Calculated properties

ScCr$_2$Te$_4$ in C2/m
functional: r2SCAN meta-GGA
lattice constant a: 14.84 Å
b-axis length: 4.026 Å
lattice constant c: 7.119 Å
crystallographic density D$_x$: 5.848 g/cm^3
mean nearest-neighbor separation: 2.794 Å
interaxial angle β in the conventional cell: 118.3 deg

aluminum (Al) in I4/mmm, (110) face, d$_{slab}$ = 16.0 Å
functional: DFT (PBEsol)
remark: doubtful: the k-mesh, or the interpolation on it, may be too coarse
mean nearest-neighbor separation: 2.823 Å
shortest interatomic distance: 2.794 Å

MgIr4Zn2Ga in P4/mmm, Pb substituting for Ga, 1 in 4
functional: r2SCAN+SOC
remark: doubtful: it includes the strain energy of another functional's geometry
substitution energy E$_{sub}$: 2.39 eV

LaAu$_6$ in C2/c
functional: DFT (PBEsol)
Debye characteristic temperature from elastic data: 154.4 K

Pb2SeO4F2 in C2/c, (110) surface, 8.7 Å film
functional: HSE06 hybrid DFT
electron affinity (EA): 1.79 eV

RuSn$_4$ in Ccce
functional: r2SCAN+rVV10
remark: doubtful: it includes the strain energy of another functional's geometry
formation energy from the elements: -0.08 eV atom⁻¹

RuCo$_5$Ni(11$\bar{2}$0) surface in R3m, d$_{slab}$ = 5.0 Å
functional: DFT (PBEsol)
calculated E$_g$: 0.00 eV

CsNa$_2$F$_3$(010) surface in Immm, d$_{slab}$ = 4.6 Å
functional: r2SCAN meta-GGA
electron affinity (EA): 0.60 eV

YSc$_2$Te$_4$ in C2/m
functional: SevenNet-l3i5 (machine-learned potential)
lowest ω$_{opt}$(Γ) (< 0 if imaginary): 54.56 cm⁻¹

Li$_2$UN$_2$ in P$\bar{3}$m1
functional: DFT (PBEsol)
lattice constant a: 3.448 Å
lattice constant c: 5.480 Å
crystallographic density D$_x$: 8.236 g/cm^3
mean nearest-neighbor separation: 2.147 Å
shortest interatomic distance: 2.100 Å

barium bismuthate (BaBiO$_3$) in R3, point defect Sn$_{\mathrm{Bi}}$ (site 2 of 2), 1 out of 8
functional: DFT (PBEsol)
calculated widest gap in the density of states around E$_F$: 1.021 eV
calculated occupied-unoccupied gap: 0.242 eV

Hf$_2$Zr$_4$CoIn$_2$ in Amm2
functional: BEEF-vdW
density of electronic states g(E) within roughly 0.4 eV on either side of the Fermi level: 1.101 states/eV per atom
formation energy referenced to the P$\bar{6}$2m phases of Zr$_6$CoIn$_2$ and Hf$_6$CoIn$_2$: 16.86 meV/atom

Mg19Sn2In3 in P1, middle pair
functional: r2SCAN meta-GGA
remark: doubtful: the reference from which the result counts may be unsound
pair interaction energy E$_{int}$ (negative values indicate attraction): -0.003 eV

TaW$_5$Mo(100) surface in Fmm2, d$_{slab}$ = 7.9 Å
functional: HISS
work function: 4.11 eV

Zr$_6$MnSnPb in P$\bar{6}$
functional: DFT (PBEsol)
v$_L$ (polycrystal): 4.506 km/s
transverse acoustic velocity v$_T$ in polycrystalline form: 2.235 km/s
Debye characteristic temperature from elastic data: 270.5 K

Ba$_3$Ti$_4$O$_9$ in R$\bar{3}$m
functional: GAM
density of electronic states g(E) within roughly 0.4 eV on either side of the Fermi level: 0.383 states/eV per atom
spin polarization near the Fermi level: 56.86 %
largest single-site spin moment (m$_{max}$): 0.806 μB

rubidium tetracyanoborate (RbBC$_4$N$_4$) in I4$_1$/a
functional: r2SCAN meta-GGA
lattice constant a: 7.119 Å
lattice constant c: 14.63 Å
observed: a = 7.135 Å (X-ray diffraction)

SrPdIn4 in P21/m, Ag substituting for Pd, 1 in 4
functional: r2SCAN meta-GGA
density of electronic states g(E) within roughly 0.4 eV on either side of the Fermi level: 0.353 states/eV per atom

Ta$_4$Nb$_4$Pb in Imm2
functional: HSE06 hybrid DFT
calculated E$_g$: 0.00 eV

Zr2VTe6 in C2/m, sheet, 2 layers
functional: HSE06+D3(BJ)
work function: 5.50 eV

Pb$_5$SnS$_6$(010) surface in C2/m, d$_{slab}$ = 12.5 Å
functional: DFT-LDA
calculated E$_g$: 0.79 eV

Ba2CaAl2P4 in C2/m
functional: PBEsol+D3(BJ)
remark: doubtful: it includes the strain energy of another functional's geometry
formation energy from the elements: -1.00 eV atom⁻¹

CaAg$_3$In in I4mm
functional: HISS+SOC
calculated E$_g$: 0.00 eV

PdTl$_2$Cl$_6$ in Fm$\bar{3}$m
functional: DFT (PBEsol)
remark: without LO-TO splitting
highest phonon wavenumber at q = 0 (without LO–TO splitting): 345 cm⁻¹